Calculated properties

* 4H-SiC crystal grown in hydrogen (10^−1 bar, 2175 °C, anion share 1) with Al incorporated at 10^16.7 cm⁻³: VASP (PBEsol) (remark: hydrogen from H2 or its compound with the anion, whichever gives it the lower chemical potential) log₁₀ of the hole density in cm⁻³ 16.50, acceptor ionisation energy 0.160 eV, chemical potential excess over saturation -2.44 eV
* a hole in zircon HfSiO4: VASP (tuned hybrid, single points) self-trapping energy 0.451 eV, Ea (hopping) 0.295 eV
* AcPdN (P42/mmc), (001) face: DFT-r2SCAN surface formation energy 0.99 J/m2
* KHf8Os6Au4 (P4/mmm): DFT-r2SCAN net spin moment 0.00 μ_B/atom
* Na2EuO2 (P-3m1): DFT-r2SCAN (remark: the magnetic order is undecided) maximum atomic magnetic moment μ_max 6.71 μ_B, volume magnetization μ0M 1.09 T, unsigned degree of spin polarisation at EF 91 %, magnetic energy difference ΔE = E_other − EFM (lowest-energy other order) 1 meV per magnetic atom
* YMgPb (I4/mmm): DFT-PBE net spin moment 0.00 μ_B/atom
* K2AgVSe4 (Fddd): r²SCAN+rVV10 volume 28.0 Å3/atom; vs experimental value: volume 28.67 Å³/atom (diffraction)
* RhCu2Be2 (I4/mmm), (001) face: RPBE adsorption energy of atomic hydrogen at the GGA-RPBE level 0.07 eV, adsorption energy of atomic nitrogen at the GGA-RPBE level -0.01 eV, RPBE adsorption energy difference E_ads(H) − E_ads(N) 0.09 eV
* ThAu2Cd (Fm-3m): DFT-r2SCAN formation energy per atom -0.64 eV per atom
* Rb2TeF6 (Fm-3m): r²SCAN+rVV10 net spin moment 0.00 μ_B/atom
* Li2Al3AsO8 (R-3m): DFT-r2SCAN volumetric mass density 3.86 g/cc, ΔE vs. competing phases 35 meV per atom, cohesion energy 5.47 eV per atom
* CN on Si(111): DFT-PBEsol energy change upon grafting 0.0932 eV per site
* BAs incorporating 40% BP and 10^17.3 beryllium atoms per cm³, grown at 900 °C with anion share 0.5 under a hydrogen pressure of 10^−1 bar and subsequently heat-treated at 700 °C: VASP (PBEsol with hybrid band edges) (remark: an upper limit) base-10 logarithm of the compensating charge per cubic centimeter 12
* CeRuB2 (Pnma): DFT-PBE volume 12.9 Å3/atom
* GaSb incorporating 45% GaAs and 10^17.8 zinc atoms per cm³, grown at 450 °C with anion share 0.5 under a hydrogen pressure of 10^−1 bar and subsequently heat-treated at 450 °C: VASP (PBEsol with hybrid band edges) (remark: in holes, at the solubility limit) log10 of the maximum achievable doping in cm⁻³ 19.64
* niobium-doped WSe2 containing 15 mol% MoSe2, with a dopant concentration of 10^20.67 cm⁻³, grown at 1075 °C and anion share 0.84: VASP (PBEsol with hybrid band edges) log₁₀ of the hole density in cm⁻³ 20.67, acceptor ionisation energy 0.141 eV, log10 of the solubility limit in cm⁻³ 20.70, chemical potential excess over saturation -0.0177 eV
* LiSbTeO6 (P312): r²SCAN+rVV10 formation energy per atom -1.50 eV per atom
* Ra3Sc2O6 (Pc): DFT-r2SCAN volume 18.6 Å3/atom
* NpOS (P4/nmm), face: (0 0 1): PET-OMat, on slabs that it relaxed and DFT didn't average surface energy of the equilibrium crystal shape from slabs relaxed only with a machine-learning potential 0.56 J/m2, surface area contribution of the main facet family to the equilibrium morphology (slabs optimised with an ML potential alone) 51 %, equilibrium crystal shape (ECS) flatness with MLFF-only slab relaxation 2.15, Wulff shape elongation (slabs relaxed with an MLIP only) 1, equilibrium morphology sphericity from slabs optimized solely with a machine learning force field 0.81, Wulff-shape A_{001}/A_total (MLFF-only slab relaxation) 51 %
* perovskite BaZrS3 (Pnma), (001) surface: r²SCAN+rVV10 surface formation energy 0.75 J/m2
* ordered Hf0.5Ti0.5N (P63/mmc): DFT-r2SCAN formation energy per atom -1.88 eV per atom
* NaCaPd2P2 (Pmc21): DFT-r2SCAN formation energy per atom -0.81 eV per atom
* HfZr (Pmma): r²SCAN+rVV10 volumetric mass density 9.88 g/cc, cohesion energy 6.32 eV per atom, electronic DOS g(EF) 0.66 per eV per atom
* YTiO2N (Cc), (010) face: DFT-r2SCAN surface formation energy 1.33 J/m2